Volume: theory against experiment

C10H2Br2O2S2 (C2/c)
- calculated, r2SCAN+D3(BJ): 14.52 Å³/atom
- calculated, HSE06+D3: 15.56 Å³/atom
- calculated, rVV10: 14.35 Å³/atom
- expt.: 14.72 Å³/atom (100 K, diffraction)

C15 PuIr2
- calculated, r²SCAN: 18.02 Å³/atom
- expt.: 17.66 Å³/atom (diffraction)

C22H12S (P21)
- calculated, r2SCAN+rVV10: 9.4 Å³/atom
- expt.: 9.98 Å³/atom (298 K, diffraction)

EuNi2P2 (I4/mmm)
- calculated, GGA-PBE: 14.8 Å³/atom
- calculated, r²SCAN: 14.63 Å³/atom
- expt.: 14.68 Å³/atom (diffraction)

NaAg3S2 (Fd-3m)
- calculated, r2SCAN+rVV10: 19.3 Å³/atom
- calculated, r²SCAN: 19.9 Å³/atom
- calculated, MACE-MPA-0 (machine-learned potential): 20.26 Å³/atom
- calculated, LDA: 18.12 Å³/atom
- expt.: 19.66 Å³/atom (diffraction)

CsErZnSe3 (Cmcm)
- calculated, GGA-PBEsol: 28.72 Å³/atom
- calculated, revPBE: 32.37 Å³/atom
- calculated, rVV10: 30.12 Å³/atom
- calculated, PBE+D3: 29.02 Å³/atom
- calculated, GGA-PBE: 30.81 Å³/atom
- calculated, LDA: 27.35 Å³/atom
- calculated, r2SCAN+D3: 29.2 Å³/atom
- calculated, HSE06: 30.41 Å³/atom
- expt.: 29.45 Å³/atom (153 K, diffraction)

monoclinic NiWO4
- calculated, LDA: 9.96 Å³/atom
- calculated, GGA-PBEsol: 10.43 Å³/atom
- calculated, GGA-PBE: 10.87 Å³/atom
- calculated, PBE0: 10.68 Å³/atom
- calculated, HSE06: 10.69 Å³/atom
- calculated, optB86b-vdW: 10.56 Å³/atom
- calculated, r²SCAN: 10.61 Å³/atom
- calculated, PBE+D3: 10.63 Å³/atom
- expt.: 10.65 Å³/atom (diffraction)

TmRhSn (P-62m)
- calculated, GGA-PBE: 20.67 Å³/atom
- calculated, r²SCAN: 20.22 Å³/atom
- expt.: 20.17 Å³/atom (diffraction)

C4H16B2N2 (P-1)
- calculated, r2SCAN+rVV10: 7.55 Å³/atom
- expt.: 8.20 Å³/atom (103 K, diffraction)

Rb4P21I (Cmcm)
- calculated, r2SCAN+rVV10: 27.38 Å³/atom
- expt.: 27.29 Å³/atom (diffraction)

C18H14N4O6Zn (P-1)
- calculated, r2SCAN+rVV10: 9.26 Å³/atom
- expt.: 9.82 Å³/atom (296 K, diffraction)

PtC10N2H8Br2Cl2 (P-1)
- calculated, optB88-vdW: 12.77 Å³/atom
- calculated, r2SCAN+rVV10: 12.66 Å³/atom
- calculated, r2SCAN+D3(BJ): 12.83 Å³/atom
- calculated, PET-MAD-S 1.6+D3(BJ) (machine-learned potential): 12.77 Å³/atom
- calculated, HSE06+D3(BJ): 12.85 Å³/atom
- calculated, rVV10: 12.82 Å³/atom
- expt.: 13.07 Å³/atom (150 K, diffraction)

CuC2O2N4H (P212121)
- calculated, r2SCAN+rVV10: 11.47 Å³/atom
- expt.: 12.08 Å³/atom (296 K, diffraction)

calcite-type ScBO3
- calculated, HSE06: 10.01 Å³/atom
- calculated, r2SCAN+U: 10.02 Å³/atom
- calculated, LDA: 9.662 Å³/atom
- calculated, GGA-PBEsol: 9.975 Å³/atom
- calculated, SCAN+rVV10: 9.956 Å³/atom
- calculated, SCAN: 9.95 Å³/atom
- calculated, GGA-PBE: 10.25 Å³/atom
- calculated, r²SCAN: 10.02 Å³/atom
- expt.: 9.93 Å³/atom (diffraction)

C2H3N (P21/c)
- calculated, vdW-DF2: 10.3 Å³/atom
- calculated, rVV10: 9.732 Å³/atom
- calculated, HSE06+D3(BJ): 10.23 Å³/atom
- calculated, r2SCAN+rVV10: 9.59 Å³/atom
- calculated, LDA: 8.538 Å³/atom
- calculated, r2SCAN+D3(BJ)-ATM: 9.804 Å³/atom
- calculated, r2SCAN+D3(BJ): 9.711 Å³/atom
- calculated, PET-OMAD-S+D3(BJ) (machine-learned potential): 9.379 Å³/atom
- expt.: 9.72 Å³/atom (293 K, diffraction)

C5H9N2O8Tm (C2221)
- calculated, r2SCAN+rVV10: 9.89 Å³/atom
- expt.: 10.21 Å³/atom (296 K, diffraction)